DFT results

* ordered PbHf0.5Ti0.5O3 (space group P4mm): DFT-PBEsol calculated smallest direct gap 2.748 eV
* tetragonal strontium titanium oxide, -1% uniaxial deformation along [001]: rigid-ion Morse (force field) (remark: doubtful) volume 12.0 Å³ per atom [experiment: unstrained SrTiO3 (I4/mcm): volume 11.84 Å³/atom (diffraction)]
* CoNi3GeSi3 (space group Pm), +1.2% biaxial strain in the (001) plane: DFT (LDA) calculated band gap 0.00 eV
* Al2S3 (space group C2/m): PBE+D3 calculated smallest direct gap 1.613 eV [experiment: Al2S3 (α, P61): band gap 4.1 eV (300 K)]
* Li3Zn (space group Fm-3m): MACE-MPA-0 (machine-learned potential) (remark: without LO-TO splitting) highest zone-center phonon frequency 350 cm⁻¹
* TiAl2 (space group Cmmm): PW91 density of states within about 0.2 eV of the Fermi level 0.427 states/eV per atom
* LiScN2O7 (space group C2): SevenNet-0 (machine-learned potential) volume 10.2 Å³ per atom
* CsCl-type nickel monoaluminide: DFT-PBEsol volume 11.8 Å³ per atom [experiment: volume 11.96 Å³/atom (diffraction)]
* LiWO3 (space group R-3c), same cell size and shape as LiOsO3: DFT-PBEsol bulk modulus 205 GPa
* Nb7Fe6 (space group R-3m): DFT-r2SCAN net magnetic moment 0.74 μB per atom
* Sc3AlN4 (space group P21/m), -2.4% biaxial strain in the (001) plane: DFT-r2SCAN energy relative to the unstrained cell 22.11 meV/atom, mean in-plane stress, positive in tension -13.99 GPa
* ordered In0.8Al0.2P0.2Sb0.8 (space group P4mm): DFT-r2SCAN (remark: doubtful: it includes the strain energy of another functional's geometry) formation energy 0.12 eV per atom